Formula & Space group & Case & Method & Calculated band gap [eV] & experiment \\
\hline
TaVN₂ & Amm2 & +1.6% (001) biaxial strain, out-of-plane dimension fixed & r²SCAN & 0.00 & - \\
Sr₂Y₂CP₂ & P-6m2 & uniaxially strained by +3% along [1-100] & r²SCAN & 0.00 & - \\
PdNi₇Ge₄Si₄ & Pm & uniaxially strained by +0.8% along [001] & r²SCAN & 0.00 & - \\
ZrO₂ & P4₂/nmc & - & GW (G₀W₀@PBE) & 5.53 & band gap 5.8 eV (tetragonal) \\
SrIn₂P₂ & P6₃/mmc & - & HSE06@PBE & 1.01 & - \\
Os & P6₃/mmc & uniaxially strained by +2% along [11-20] & r²SCAN & 0.00 & unstrained Os (P63/mmc): band gap 0 eV (a metal, no gap) \\
YNbN₂S & P-6m2 & uniaxially strained by -0.5% along [0001] & PBE0@PBE & 1.82 & - \\
InGaAl₂Sb₄ & P3m1 & ordered P3m1 structure with 10% unlike-atom pairs & GGA-PBEsol & 0.00 & - \\
Zn₂Sn₂P₃As & C2 & +2% (010) biaxial strain, out-of-plane dimension fixed & HSE06@PBE & 1.12 & - \\
D022-TiGa₃ & - & under biaxial strain of -0.8% in the (100) plane & LDA & 0.00 & unstrained TiGa3 (tetragonal, I4/mmm): band gap 0 eV (a metal, no gap) \\
LaTiO2Se & P4/mmm & - & vdW-DF-C09 & 0.00 & - \\
In₄NPAs₂ & Pm & ordered Pm structure with 46% unlike-atom pairs & GGA-PBE & 0.00 & - \\